* In3Se2S [C2/m], point defect Ga_In (site 3 of 3), 1 in 18: rVV10 computed maximum gap around the Fermi energy 0.807 eV, computed highest occupied to lowest unoccupied eigenvalue gap 0.807 eV
* Al2PAs [Pca21], Ge substituting for As, 1 in 8: HSE06 computed maximum gap around the Fermi energy 0.867 eV, computed highest occupied to lowest unoccupied eigenvalue gap 0.000 eV
* Bi2Se3O10 [C2/c]: PBEsol+U computed maximum gap around the Fermi energy 3.638 eV, computed highest occupied to lowest unoccupied eigenvalue gap 3.638 eV
* ordered Ga0.125Al0.875P [P-42m], point defect V_P⁰ (next to 3 Al and 1 Ga), 64-atom cell: HISS computed maximum gap around the Fermi energy 1.552 eV, computed highest occupied to lowest unoccupied eigenvalue gap 0.789 eV, net magnetic moment of the simulation cell (spin only) 1 μ_B, maximum atom-resolved spin moment 0.210 μ_B
* delafossite ScCuO2 [R-3m], As substituting for Cu, 1 in 7: PBEsol+SOC computed maximum gap around the Fermi energy 0.988 eV, computed highest occupied to lowest unoccupied eigenvalue gap 0.021 eV; vs experimental value: undoped ScCuO2 (3-layer polytype, R-3m): optical gap = 3.88 eV (powder, UV-vis absorption spectra)
* NaLi2LaBi2 [C2/m], point defect V_Bi⁰, 24-atom cell: HSE06 computed maximum gap around the Fermi energy 0.536 eV, computed highest occupied to lowest unoccupied eigenvalue gap 0.000 eV
* 2H-YCuO2 [P6_3/mmc], point defect Sc_Y, 1 in 8: HISS computed maximum gap around the Fermi energy 4.465 eV, computed highest occupied to lowest unoccupied eigenvalue gap 4.465 eV; vs experimental value: undoped YCuO2 (phase not stated): optical gap = 3.5 eV
* ThSe2Cl2 [C2/m]: HISS computed maximum gap around the Fermi energy 2.355 eV, computed highest occupied to lowest unoccupied eigenvalue gap 2.355 eV
* SrS2O6, 2D form: PBEsol computed maximum gap around the Fermi energy 5.894 eV, computed highest occupied to lowest unoccupied eigenvalue gap 5.894 eV
* CuAlF6 [R-3], neutral Cu vacancy, 32-atom cell: MS-PBEl computed maximum gap around the Fermi energy 1.250 eV, computed highest occupied to lowest unoccupied eigenvalue gap 0.000 eV
* Sr3Sn2O7 [Cmcm], Si substituting for Sn, 12.5% Si: HSE06 computed maximum gap around the Fermi energy 4.005 eV, computed highest occupied to lowest unoccupied eigenvalue gap 4.005 eV
* CuSiO3 [Pmma]: GW (G0W0@HSE06) (remark: not the ground state; doubtful) computed maximum gap around the Fermi energy 6.162 eV; vs experimental value: CuSiO3 (dehydrated dioptase, R-3): band gap = 3.52 eV (powder, 300 K, UV-VIS reflectance)
* Ba4B2N4O [Cmce]: DD-RSH-CAM computed maximum gap around the Fermi energy 4.809 eV, computed highest occupied to lowest unoccupied eigenvalue gap 4.809 eV
* Ca6GeO8 [Fm-3m]: HSE06 computed maximum gap around the Fermi energy 4.366 eV, computed highest occupied to lowest unoccupied eigenvalue gap 4.366 eV
* Mg2SiO4 [Cmc2_1], point defect Ta_Mg (4-fold site), 1 in 12: DD-r2SCANH (remark: doubtful) computed maximum gap around the Fermi energy 4.642 eV; vs experimental value: undoped Mg2SiO4 (forsterite, Pnma): optical gap = 7.5 eV (single crystal, onset of absorption, possibly excitonic, band gap may be higher, optical transmission)
* Sn2TiO4 [P4_2/mbc]: r2SCAN computed maximum gap around the Fermi energy 1.227 eV, computed highest occupied to lowest unoccupied eigenvalue gap 1.227 eV; vs experimental value: optical gap = 1.5 eV (roughly, the onset of the photovoltage, at an unstated temperature, by surface photovoltage spectroscopy, on a powder)